Computed values

HSE06+D3(BJ) gives Ta2WVS8 in Pmm2 a largest on-site spin moment of 1.548 μB.
r2SCAN gives PbFCl-type NdSeF a largest on-site spin moment of 2.728 μB.
r2SCAN predicts that MnYCsBr6 in #149 has a largest on-site spin moment of 4.622 μB.
TPSS gives Ca2MnO3 in P-3m1 a largest on-site spin moment of 4.427 μB.
HSE06 predicts that CrGaSe3 in Cmc21 has a largest on-site spin moment of 3.167 μB.
r²SCAN+rVV10 gives Cs2AgFeCl6 in Fm-3m (remark: not the ground state) a largest on-site spin moment of 4.039 μB. Experimentally, it has an ordered moment of 3.5 μB (for Fe, 1.5 K, neutron powder diffraction).
HLE16 predicts that Rb2NaCrF6 in Fm-3m has a largest on-site spin moment of 3.151 μB.
r²SCAN+rVV10 gives a (11-20)-oriented CrCdTlCl6 surface in #149 (9.7 Å film) a largest on-site spin moment of 2.815 μB.
r2SCAN predicts that a (110)-oriented V2Y2O7 surface in #12 (16.0 Å film) has a largest on-site spin moment of 1.270 μB.
PBEsol predicts that a (001)-oriented SnMnCs2Te4 surface in #70 (19.0 Å film) has a largest on-site spin moment of 4.234 μB.
WC gives Au2Ho in #139 a largest on-site spin moment of 3.637 μB. In the lab, Au2Ho (I4/mmm) shows an ordered moment of 6.4 μB (for Ho, neutron powder diffraction).
r²SCAN+D4 gives Zn8Cd4Be12Te23Br in #156 (remark: doubtful: the moment doesn't fit the electron count, so bands are partly filled on this k-mesh) a largest on-site spin moment of 0.042 μB.
PBEsol predicts that a (100)-oriented CrBO4 surface in #82 (4.6 Å film) has a largest on-site spin moment of 0.788 μB.
HSE06 gives VBaO3 in #166 a largest on-site spin moment of 1.110 μB.
r2SCAN gives substitutional selenium on the iodine site (Se_I) (site 3 of 3) in Ba4PI5 in #2 (1 in 15) (remark: doubtful) a largest on-site spin moment of 0.705 μB.
HSE06 gives substitutional fluorine on the oxygen site (F_O) (site 3 of 4) in lanarkite-type dilead molybdate (1 in 20) (remark: doubtful: two programs disagree under PBEsol) a largest on-site spin moment of 0.443 μB.